* (10-10) ReNbSi surface in P-62m, thickness t = 11.9 Å: AM05 work function 4.20 eV
* BiSbSe3, point defect V_Se^0 (next to 2 Bi and 1 Sb) in a sheet, 20-site supercell: DFT-LDA ionization potential 5.30 eV
* nickel oxide (NiO) in R-3m, point defect P_O, 1 out of 14: GGA-PBEsol (remark: doubtful) cell spin magnetic moment 0.004 Bohr magnetons, highest spin moment of any atom 1.249 Bohr magnetons
* In5AlN6 in P3m1, Se substituting for N (site 1 of 6), 1 in 18: GGA-PBEsol substitution energy E_sub 0.65 eV
* TiMoS2Te2 in P3m1, Sc substituting for Ti, 1 in 4: rev-vdW-DF2 substitution energy E_sub -0.48 eV
* Pd3RhCoFe5 in P4mm: PW91 (remark: doubtful: it includes the strain energy of another functional's geometry) mixing enthalpy with respect to P4/mmm Fe5Co2Pd3 and P4/mmm Fe5Rh2Pd3 -1.136 meV per atom
* WMoSTe3 in Cm, sheet, 1 layer: r2SCAN+rVV10 (remark: doubtful) ionization potential 5.31 eV
* Ca3Si5Ge in R3: PET-OMat-S (machine-learned potential) Hill-averaged shear modulus G_H 36.06 GPa, aggregate Young's modulus Y (VRH) 89.50 GPa, maximum zone-centre phonon frequency ω_max of the modelled cell 421.8 cm-1, mixing enthalpy with respect to P-3m1 CaGe2 and P-3m1 CaSi2 6.642 meV per atom, ν_H 0.241, speed of sound (longitudinal, polycrystalline) 6.120 km/s
* Al5GaN6 in P31m: PET-OMat-S (machine-learned potential) E_f -1.31 eV/atom
* TiZrGe2Si2 in F222: DFT-LDA DOS within ~0.4 eV of E_F 0.377 states/eV per atom
* cesium hexafluorogermanate (Cs2GeF6) in Fm-3m, (110) surface, thickness t = 9.7 Å: PBE0@PBE computed band gap 8.86 eV
* CaH2O2 in P-3m1, sheet, 3 layers: PBE+D3(BJ) computed band gap 3.67 eV
* Ni2PtIrSi4 in Pm, with -1% equibiaxial strain parallel to (100) in the ordered crystal's frame: SCAN DOS within ~0.4 eV of E_F 0.251 states/eV per atom
* Zr2SSe2Te in Pm: PBE+D3(BJ) E_f -1.31 eV/atom
* (11-20) InScY2N4 surface in R3m, thickness t = 6.7 Å: PET-MAD-S 1.6 (machine-learned potential) surface energy per unit area 2.09 J/m2
* SrCuO2 in Cmcm, (001) surface, 4.0 Å film: GGA-PBE ionization potential 4.20 eV
* anatase-type ZrO2 in I41/amd, (110) surface, 5.7 Å film: GGA-PBE CBM depth below vacuum 2.72 eV; vs measured: ZrO2 (phase not stated): electron affinity 2.5 eV
* Ti6CN5 in P-1, point defect Se_N (site 1 of 3), 1 out of 10: r²SCAN substitution energy E_sub 4.97 eV
* tantalum carbide (TaC) in P6_3mc, (10-10) surface, thickness t = 5.9 Å: GGA-PBEsol work function 4.85 eV; vs measured: TaC (Fm-3m): work function 3.7 eV (vacuum work function)
* SnSSe, sheet: HSE06@PBE (remark: doubtful) ionization potential 6.89 eV
* ordered Hf0.25Zr0.75N in Pm-3m, point defect O_N (next to 6 Zr), 1 out of 32: LAK DOS within ~0.4 eV of E_F 0.297 states/eV per atom
* WTaS4 in P-3m1, point defect As_S (site 4 of 4), with 4.17% arsenic: r2SCAN+D3(BJ) a-axis length 3.247 angstrom, lattice parameter c 24.71 angstrom, avg. dopant–NN distance (3 neighbors) 2.600 angstrom, per-atom volume change ΔV/V_0 0.480 %
* potassium hexabromoselenate (K2SeBr6) in I4/mmm: PET-OMat-S (machine-learned potential) atomic volume 34.2 Å3/atom; vs measured: K2SeBr6 (Fm-3m): volume 30.91 Å³/atom (diffraction)
* TiScN2 in P3m1, point defect S_N (site 1 of 6), with 16.7% sulfur: revPBE DOS within ~0.4 eV of E_F 0.321 states/eV per atom
* Ru2Al3 in I4/mmm, Hg substituting for Al (next to 6 Al and 8 Ru), 1 in 15: r²SCAN (remark: doubtful) substitution energy E_sub 3.22 eV
* tantalum disulfide (TaS2), sheet: r²SCAN (remark: doubtful) DOS within ~0.4 eV of E_F 0.606 states/eV per atom
* ordered InSe0.5S0.5 in R3m, sheet, 3L: r2SCAN+D3(BJ) computed band gap 1.41 eV
* (10-10) PtMg2Si surface in P6_3/mmc, thickness t = 7.4 Å: DFT-LDA (remark: doubtful: it includes the strain energy of another functional's geometry) surface energy per unit area 1.74 J/m2
* NbMoS4 in Cm: PBE+D3(BJ) E_f -1.09 eV/atom
* (11-20) Ga2NP surface in R3m, thickness t = 5.3 Å: PET-OMAD-S (machine-learned potential) surface energy per unit area 0.80 J/m2
* PbSO3 in P21/m, (010) surface, 10.6 Å film: GGA-PBE CBM depth below vacuum 3.00 eV
* (101) Co2SrAs2 surface in I4/mmm, thickness t = 11.1 Å: optB88-vdW DOS within ~0.2 eV of E_F 0.791 states/eV per atom